First-principles data

SevenNet-l3i5 (machine-learned potential) run on tetragonal Na3SeO4F (No. 140) finished: elastic constant C44 = 17.11 GPa, Poisson's ratio (Hill average) = 0.272, longitudinal speed of sound in a polycrystal = 4.027 km/s, transverse speed of sound in a polycrystal = 2.255 km/s, elastic Debye temperature = 312.3 K
MACE-MPA-0 (machine-learned potential) run on trigonal Ba2SrScTi2O9 (No. 164) finished: elastic constant C44 = 74.60 GPa, Poisson's ratio (Hill average) = 0.273, longitudinal speed of sound in a polycrystal = 6.800 km/s, transverse speed of sound in a polycrystal = 3.798 km/s, elastic Debye temperature = 530.0 K
DFT-r2SCAN run on tetragonal ordered TiFeRhIn0.5Al0.5 (No. 115) finished: elastic constant C44 = 122.4 GPa, Poisson's ratio (Hill average) = 0.259, longitudinal speed of sound in a polycrystal = 6.537 km/s, transverse speed of sound in a polycrystal = 3.728 km/s, elastic Debye temperature = 514.4 K
PET-OMat-S (machine-learned potential) run on Na2MoF6 (P-31m) finished: elastic constant C44 = 28.89 GPa, Poisson's ratio (Hill average) = 0.284, longitudinal speed of sound in a polycrystal = 4.669 km/s, transverse speed of sound in a polycrystal = 2.562 km/s, elastic Debye temperature = 351.0 K
PET-OMAD-S (machine-learned potential) run on trigonal lead magnesium tin sulfide PbMgSnS3 (No. 156) finished: elastic constant C44 = 40.48 GPa, Poisson's ratio (Hill average) = 0.313, longitudinal speed of sound in a polycrystal = 4.168 km/s, transverse speed of sound in a polycrystal = 2.173 km/s, elastic Debye temperature = 257.5 K
PET-OMat-S (machine-learned potential) run on tetragonal MnIr4CuGa2 intermetallic (No. 123) (remark: not the ground state) finished: elastic constant C44 = 126.6 GPa, Poisson's ratio (Hill average) = 0.325, longitudinal speed of sound in a polycrystal = 4.750 km/s, transverse speed of sound in a polycrystal = 2.419 km/s, elastic Debye temperature = 336.5 K
rigid-ion Morse (force field) run on rutile SnO2 (No. 136) finished: elastic constant C44 = 125.5 GPa, Poisson's ratio (Hill average) = 0.269, longitudinal speed of sound in a polycrystal = 7.277 km/s, transverse speed of sound in a polycrystal = 4.091 km/s, elastic Debye temperature = 592.5 K [experiment: C44 = 103.1 GPa (single crystal, 300 K), Poisson's ratio = 0.29 (298 K), longitudinal speed of sound = 7.062 km/s (rutile, 298 K, Hill average from single-crystal constants, ultrasonic pulse), transverse speed of sound = 3.81 km/s, Debye temperature = 563 K (rutile)]
PET-MAD-S 1.6 (machine-learned potential) run on tetragonal yttrium gold antimonide Y4Au3Sb (No. 139) finished: elastic constant C44 = 19.49 GPa, Poisson's ratio (Hill average) = 0.362, longitudinal speed of sound in a polycrystal = 3.402 km/s, transverse speed of sound in a polycrystal = 1.583 km/s, elastic Debye temperature = 183.8 K